- ScIn5N6 (P31m): DFT (r2SCAN) density 6.300 g/cc, mean NN distance 2.139 Å, unit cell dimension a 6.139 Å, lattice parameter c 5.679 Å, mean bond length between the Sc site and its 4 nearest neighbours 2.107 Å
- TaAlO4 (P-1), P-1 ordering, 71% unlike pairs: DFT (PBE) density 6.258 g/cc, mean NN distance 1.857 Å, unit cell dimension a 6.401 Å, b-axis lattice constant 7.491 Å, lattice parameter c 7.566 Å [measured: TaAlO4 (alumotantite, Pbcn): density 7.47 g/cm³]
- ordered IrCl1.5Br1.5 (Pm): PBE+D3(BJ) density 5.754 g/cc, mean NN distance 2.419 Å, unit cell dimension a 6.207 Å, b-axis lattice constant 6.336 Å, lattice parameter c 10.72 Å, ∠(a, c) of the conventional cell 90.93 degrees
- ordered LiGa0.5Al1.5 (Pmmm): DFT (PBE) density 2.563 g/cc, mean NN distance 2.582 Å, unit cell dimension a 2.867 Å, b-axis lattice constant 4.280 Å, lattice parameter c 8.687 Å, mean bond length between the Li site and its 8 nearest neighbours 2.589 Å
- NaI (P63/mmc): PBE+D3(BJ) density 3.138 g/cc, mean NN distance 3.085 Å, unit cell dimension a 5.344 Å, lattice parameter c 6.414 Å, min. NN distance for Na 3.085 Å [measured: NaI (Fm-3m): density 3.67 g/cm³ (undoped)]
- YAgSe2 (P3m1): DFT (PBE) density 5.204 g/cc, mean NN distance 2.712 Å, unit cell dimension a 4.708 Å, lattice parameter c 5.896 Å, mean bond length between the Y site and its 4 nearest neighbours 2.767 Å [measured: YAgSe2 (orthorhombic, AgErSe2 type, P212121): density 5.79 g/cm³ (X-ray density)]
- CaHfCd2Sn4 (P4/mmm): DFT (PBEsol) density 8.205 g/cc, mean NN distance 3.134 Å, unit cell dimension a 4.639 Å, lattice parameter c 8.637 Å, mean bond length between the Cd site and its 12 nearest neighbours 3.207 Å
- L21 VCo2Si: DFT (PBE) density 7.163 g/cc, mean NN distance 2.456 Å, unit cell dimension a 5.673 Å, mean bond length between the V site and its 8 nearest neighbours 2.456 Å [measured: a = 5.65 Å (polycrystal, 295 K, X-ray diffraction)]
- Nb2VGeSi5 (I4mm): DFT (PBE) density 5.718 g/cc, mean NN distance 2.643 Å, unit cell dimension a 3.261 Å, lattice parameter c 24.56 Å, mean bond length between the Nb site and its 10 nearest neighbours 2.710 Å
- InP (I4/mcm): DFT (PBEsol) density 6.018 g/cc, mean NN distance 2.717 Å, unit cell dimension a 6.885 Å, lattice parameter c 6.789 Å, mean bond length between the P site and its 2 nearest neighbours 2.624 Å [measured: InP (zincblende, F-43m): density 4.78 g/cm³]
- Rh4SiAs (R-3m): DFT (PBEsol) density 9.652 g/cc, mean NN distance 2.417 Å, unit cell dimension a 3.975 Å, lattice parameter c 19.41 Å, mean bond length between the Si site and its 8 nearest neighbours 2.420 Å
- NaKH4N2 (Pm): DFT (LDA) density 1.820 g/cc, mean NN distance 1.394 Å, b-axis lattice constant 3.474 Å, lattice parameter c 5.708 Å, ∠(a, c) of the conventional cell 98.97 degrees, mean bond length between the Na site and its 11 nearest neighbours 2.730 Å
- MoWSe2Te2 (P3m1): PBE+D3(BJ) density 8.741 g/cc, mean NN distance 2.601 Å, unit cell dimension a 3.387 Å, lattice parameter c 13.25 Å, mean bond length between the Mo site and its 6 nearest neighbours 2.625 Å
- LiCuGa2S4 (Fmm2): DFT (PBEsol) density 3.741 g/cc, mean NN distance 2.288 Å
- Hf5C2Ge2Sn (R3m): DFT (r2SCAN) density 9.611 g/cc, mean NN distance 2.373 Å, unit cell dimension a 3.354 Å, lattice parameter c 62.80 Å, average distance from the Hf site to its first coordination shell 2.412 Å
- Pb2ZrTaO6 (Fm-3m): DFT (PBEsol) density 9.459 g/cc, mean NN distance 2.189 Å, unit cell dimension a 8.191 Å, mean bond length between the Zr site and its 6 nearest neighbours 2.095 Å